Computed values

We ran r2SCAN on triclinic CsS3 [P-1, no. 2] and found that its magnetic moment per atom is 0.00 Bohr magnetons per atom.

We ran PBEsol on the (011) surface of CaNbO3 [Pnma] and found that its work function is 2.79 eV.

We ran r2SCAN+rVV10, from the Fermi surface on orthorhombic Ca3Au2Bi2 [Cmmm, no. 65] and found that its mean plasma energy ħω_p is 4.82 eV.

We ran r2SCAN+rVV10 on rhombohedral Bi4Te5Se [R-3m, no. 166] and found that its mean atomic volume is 34.0 Å3/atom.

In the lab, Tl2GeSe3 (P-1) shows a band gap of 1.7 eV (triclinic). When triclinic Tl2GeSe3 [P-1, no. 2] is calculated with HSE06, the theoretical smallest valence-to-conduction band separation at the same k-point is 1.78 eV.

We ran r2SCAN on Ni3Ge2 [Pnma] and found that its magnetic moment per atom is 0.00 Bohr magnetons per atom.

We ran r2SCAN on monoclinic SrMn4O8 [C2/m, no. 12] and found that its mean atomic volume is 13.7 Å3/atom.

We ran r2SCAN+rVV10 on a (11-22)-oriented trigonal Ni2Se3 surface [P-31c, no. 163] and found that its work function is 5.40 eV.

We ran HSE06 on monoclinic Bi3NbO8 [Pc, no. 7] and found that its theoretical smallest valence-to-conduction band separation at the same k-point is 2.54 eV and its theoretical E_g (with SOC) is 2.23 eV.

When rhombohedral Zn3Al2SeS5 [R3, no. 146] is calculated with HSE06, the mean atomic volume is 21.6 Å3/atom.

When orthorhombic Zr3ZnO [Cmcm, no. 63] is calculated with r2SCAN, the logarithmic average phonon frequency ω_log in r2SCAN is 17.4 meV, the clean-limit London penetration depth (r2SCAN) is 70 nm, the clean-limit coherence length (r2SCAN) is 249 nm, the r2SCAN superconducting gap anisotropy on the Fermi surface is 30 % and the λ⟨ω²⟩ (r2SCAN) is 229 meV².

When Mg2Mn3Al [P63/mmc] is calculated with r2SCAN, the ΔE_f is -0.05 eV/atom.

We ran the Boltzmann equation for a metal (r2SCAN, scaled by Ziman's formula, with PBEsol's spin-orbit correction) on TaW7 [P4/mmm] and found that its phonon contribution to the resistivity at 77 K from Ziman's formula with the r2SCAN functional and any spin-orbit coupling (SOC) correction is 0.78 uOhm cm.

When TaNbMo [Fmm2] is calculated with the Boltzmann equation for a metal (r2SCAN, scaled by Ziman's formula, with PBEsol's spin-orbit correction), the resistivity due to phonon scattering at 77 K, calculated with Ziman's formula is 1.49 uOhm cm.

When layered perovskite Sr2Nb2O7 [Cmc2_1, no. 36] (carriers: electrons) is calculated with HSE06 without spin-orbit coupling, over all directions, the electron effective mass m* is 1.21 mₑ.

When InNbO4 (P2/c) is measured, the bulk modulus is 179 GPa (powder, synchrotron X-ray diffraction under pressure). When monoclinic InNbO4 [C2/m, no. 12] is calculated with r2SCAN, the K_0 is 165 GPa.

When monoclinic YHfF7 [P2_1, no. 4] is calculated with a fit to the RPA's screening (on r2SCAN's bands), the inverse screening length μ is 1.39 Å⁻¹.

We ran HSEsol on stannite Cu2CdSiTe4 [I-42m] and found that its static k value is 10.8.

When a (211)-oriented cubic Ca3Ni4Si4 surface [I-43m, no. 217] (spin polarization neglected) is calculated with r2SCAN, the surface formation energy is 1.38 J m⁻².

We ran PBEsol on tetragonal DyCo2Ge2 [I4/mmm, no. 139] and found that its K_0 is 146 GPa.

When the (301) surface of Mn2CoB2 [P4/mbm] is calculated with r2SCAN, the work function is 4.68 eV.

We ran r2SCAN on a (110)-oriented monoclinic HfSi2O6 surface [C2/c, no. 15] and found that its E_vac − E_VBM is 7.21 eV.

When tetragonal Ca4MnS5 [I-4, no. 82] is calculated with r2SCAN+rVV10, the highest longitudinal piezoelectric charge constant is 15.17 pC/N, the e_33,max is 0.40 C m⁻², the largest thin-film transverse piezoelectric coefficient e31,f is 0.45 C m⁻², the hydrostatic charge constant (d_h) is 0.0 pC/N and the maximum shear piezoelectric coefficient is 28.1 pC/N.

When a (10-17)-oriented rhombohedral Hf5N4 surface [R-3m, no. 166] is calculated with r2SCAN, the surface formation energy is 1.68 J m⁻².